{"compound": "monoclinic Al₃ScGa₂B₂N₈", "space_group": "Cm", "method": "MACE-MPA-0 (machine-learned potential)", "elastic Debye temperature [K]": 771.1}
{"compound": "YAl2Si2", "space_group": "P-3m1", "system": "(11-20) surface, 10.4 Å film", "method": "PBEsol", "work function [eV]": 4.03}
{"compound": "VO2(B)", "space_group": "C2/m", "expt.": "band gap = 0.6 eV (give or take 0.1, in a phase that strain holds, at an unstated temperature, by infrared spectroscopy and ellipsometry, on a twinned crystal)", "method": "PW91", "calculated band gap [eV]": 0.00}
{"compound": "cubic PtVSi", "space_group": "F4̄3m", "system": "(110) face, 4.1 Å film", "method": "PBE", "calculated band gap [eV]": 0.00}
{"compound": "tetragonal Be₂CaGe₂", "space_group": "P4/nmm", "system": "(100) face, 7.9 Å film", "method": "rSCAN", "remark": "doubtful: it includes the strain energy of another functional's geometry", "surface energy [J/m²]": 0.91}
{"compound": "Fe2CoPt", "space_group": "Cmcm", "system": "(001) surface, 4.1 Å film", "method": "r2SCAN", "remark": "doubtful: it includes the strain energy of another functional's geometry", "surface energy [J/m²]": 1.75}
{"compound": "rhombohedral Sr₂NF", "space_group": "R3̄m", "system": "(112̄0) face, 7.6 Å film", "method": "PBE0@PBE", "calculated band gap [eV]": 2.10}
{"compound": "cinnabar (HgS)", "system": "point defect Al_Hg, 16.7% Al", "method": "r2SCAN+D3(BJ)", "calculated gap between filled and empty levels [eV]": 0.000}
{"compound": "monoclinic Ag₄GeCS₆", "space_group": "Cm", "system": "(010) face, 17.7 Å film", "method": "PBE", "electron affinity [eV]": 4.71}
{"compound": "δ-GaSe", "space_group": "P63mc", "expt.": "GaSe (P63mc): band gap = 3.5 eV (film, 1 layer, 77 K, scanning tunnelling spectroscopy)", "method": "PBE+D3", "calculated band gap [eV]": 0.87}
{"compound": "LaYGeI2", "space_group": "P2/m", "method": "PBE+D3(BJ)", "mean distance from La to its 6 nearest neighbours [Å]": 3.134, "mean distance from Y to its 6 nearest neighbours [Å]": 3.045}
{"compound": "orthorhombic TiSe", "space_group": "Pnma", "system": "(001) face, 12.3 Å film", "method": "PBE", "remark": "doubtful: it includes the strain energy of another functional's geometry", "surface energy [J/m²]": 1.14}
{"compound": "HgSiCSe", "system": "neutral Si vacancy in a sheet, under +1.5% of biaxial strain in its plane, 36-atom cell", "method": "PBE", "height between the outermost atoms [Å]": 3.922, "mean outward shift of the defect site's first shell of neighbours [Å]": 0.875, "largest shift of a host atom [Å]": 0.875}
{"compound": "trigonal Cd₂CaSb₂", "space_group": "P3̄m1", "system": "(101̄1) face, 10.6 Å film", "method": "PBE+D3(BJ)", "remark": "doubtful: it includes the strain energy of another functional's geometry", "surface energy [J/m²]": 0.78}
{"compound": "Al₃Pt₂", "system": "(101̄0)-oriented slab, about 11 Å thick", "method": "PBEsol", "work function [eV]": 4.79}
{"compound": "hexagonal MgBaBO₃F", "space_group": "P6̄", "method": "LDA+U", "volume [Å³ per atom]": 13.0}
{"compound": "monoclinic Ge₅SnN₈", "space_group": "Pm", "system": "neutral point defect V_Ge (site 1 of 5), 28-atom cell, from the pure elements", "method": "PBE", "formation energy [eV]": 8.49}
{"compound": "cubic Zn₄SO₃", "space_group": "Pm3̄m", "method": "PBEsol", "density [g/cm³]": 6.281, "mean distance to the nearest neighbour [Å]": 2.243, "lattice constant a [Å]": 4.486, "mean distance from O to its 6 nearest neighbours [Å]": 2.243, "mean distance from S to its 6 nearest neighbours [Å]": 2.243}
{"compound": "α-GaN", "system": "(101̄0) face, 11.0 Å film", "expt.": "electron affinity = 4.06 eV ((10-10) face, scanning tunnelling spectroscopy in vacuum)", "method": "PBEsol", "electron affinity [eV]": 4.12}
{"compound": "3R-NbS₂", "space_group": "R3m", "system": "freestanding sheet, 2 layers", "method": "PBE+D3(BJ)", "cleavage energy [J/m²]": 0.57}
{"compound": "tetragonal NiCo₂Si₆", "space_group": "I4/mmm", "method": "PBEsol", "density of states within about 0.2 eV of the Fermi level [states/eV per atom]": 0.240}
{"compound": "monoclinic Pd₂TeS₃", "space_group": "P2₁", "system": "(001) face, 18.6 Å film", "method": "PBE", "remark": "doubtful: the cells may differ in a second way, such as a distortion that only some of them made, so their differences needn't come from the stated change", "surface energy [J/m²]": -0.35}
{"compound": "rutile-type SiO₂", "system": "point defect Bi_Si, 1 in 8", "method": "B3LYP", "remark": "doubtful", "net spin moment of the cell [μB]": 0.000, "largest spin moment on one atom [μB]": 0.000}
{"compound": "α-Ti", "space_group": "P6₃/mmc", "system": "neutral point defect V_Ti, 36-atom cell, from the pure elements", "expt.": "Ti (P63/mmc): vacancy formation energy = 1.27 eV", "method": "r2SCAN", "formation energy [eV]": 2.34}